First-principles data

compound & space group & system & method & remark & result & experiment \\
\hline
ZnGa$_{2}$GeN$_{4}$ & Pmm2, #25 & - & PBEsol & - & formation energy from the elements -0.38 eV atom⁻¹ & - \\
YOs$_{2}$GeAs & I4mm, #107 & - & HSE06 & - & lowest zone-center optical phonon frequency (negative if imaginary) 115.5 cm-1 & - \\
Ti3Mn2Fe & P4/mmm & - & LDA & - & mean density of states in a window of roughly ±0.4 eV centred on E$_{F}$ 0.975 states/eV per atom; largest single-site spin moment (m$_{max}$) 0.000 μB & - \\
LiSO$_{3}$F (lithium fluorosulfate) & C2/m, #12 & - & rVV10 & - & volume per atom 12.7 Å³ per atom & volume 13.50 Å³/atom (diffraction) \\
SrCaSc$_{2}$Sb$_{2}$O$_{2}$ & Pmm2, #25 & - & rVV10 & - & volume per atom 24.8 Å³ per atom & - \\
CaZnOS & P63mc & - & PBEsol+D3 & without LO-TO splitting & highest Γ-point phonon frequency 630 cm-1 & - \\
SrBi$_{2}$O$_{6}$ & P-31m, #162 & (10-10) in-plane biaxial strain of +4.5% & r2SCAN & - & E$_{strained}$ − E$_{unstrained}$ 23.51 meV atom⁻¹; average in-plane stress (tensile positive) 5.000 GPa & - \\
LiHfSe$_{2}$ & P-3m1, #164 & - & r2SCAN & - & volume per atom 19.8 Å³ per atom & - \\
Nb$_{2}$W$_{5}$ & R-3m, #166 & (0001) in-plane biaxial strain of +0.5% & HSE06 & doubtful: differences from other cells or methods may come from unequal k-meshes, smearings or other settings & lowest zone-center optical phonon frequency (negative if imaginary) 145.7 cm-1 & - \\
Mn$_{4}$Pd$_{3}$Ni & P4/mmm, #123 & - & PBEsol & - & lowest zone-center optical phonon frequency (negative if imaginary) 77.92 cm-1 & - \\
HfPt$_{2}$Ga & P6$_{3}$/mmc, #194 & (11-20) in-plane biaxial strain of +1.5% & HSE06 & - & volume per atom 17.3 Å³ per atom & - \\
Ga$_{3}$PAs$_{2}$ & Cmc2$_{1}$, #36 & - & r2SCAN & - & volume per atom 21.9 Å³ per atom & - \\
FeRu$_{3}$Ga$_{12}$ & Amm2, #38 & +3.6% (001) biaxial strain, out-of-plane dimension fixed & HSE06 & - & theoretical band gap 0.83 eV & - \\
MgCd2Zn3Se6 & P3m1 & - & PBEsol & - & harmonic average of the effective mass of holes over crystal directions 0.288 m₀; G$_{VRH}$ 19.56 GPa; Young's modulus (Voigt–Reuss–Hill average) 52.55 GPa; C$_{11}$ 81.27 GPa; C$_{12}$ 43.68 GPa & - \\
ReRuRhGe & F-43m, #216 & - & r2SCAN & - & lowest zone-center optical phonon frequency (negative if imaginary) -158.0 cm-1 & - \\
Cs$_{2}$NaTaTe$_{2}$Se$_{2}$ & C2, #5 & - & PBEsol & - & direction-averaged optical dielectric constant 4.934; directionally averaged long-wavelength refractive index 2.221 & - \\
AgTlO2 & C2/m & - & HSE06 & doubtful & theoretical band gap 0.35 eV & - \\
Ba$_{2}$SrO$_{3}$ & Cmcm, #63 & - & PBEsol & - & lowest zone-center optical phonon frequency (negative if imaginary) 87.02 cm-1; direction-averaged optical dielectric constant 4.493; directionally averaged long-wavelength refractive index 2.120 & - \\
YSi (yttrium monosilicide) & P2$_{1}$/m, #11 & - & rSCAN & - & theoretical band gap 0.00 eV & YSi (Cmcm): band gap 0 eV (metallic, no gap) \\
Au$_{5}$In & P-62m, #189 & - & PBEsol & without LO-TO splitting & highest Γ-point phonon frequency 150 cm-1 & - \\
CaIn$_{2}$SnO$_{6}$ & R3, #146 & at 6 GPa & r2SCAN & - & lowest zone-center optical phonon frequency (negative if imaginary) 140.2 cm-1 & - \\
H2Sn2SOI2 & Cm & - & rVV10 & - & formation energy from the elements -0.78 eV atom⁻¹ & - \\
SO$_{3}$ (sulfur(VI) oxide) & P2$_{1}$/c, #14 & (010) in-plane biaxial strain of +2% & rVV10 & - & lowest zone-center optical phonon frequency (negative if imaginary) 40.63 cm-1 & - \\
FrCdICl2 & P4/mmm & - & PET-MAD-S 1.6 (machine-learned potential) & - & Debye temperature from elastic wave velocities 162.9 K & - \\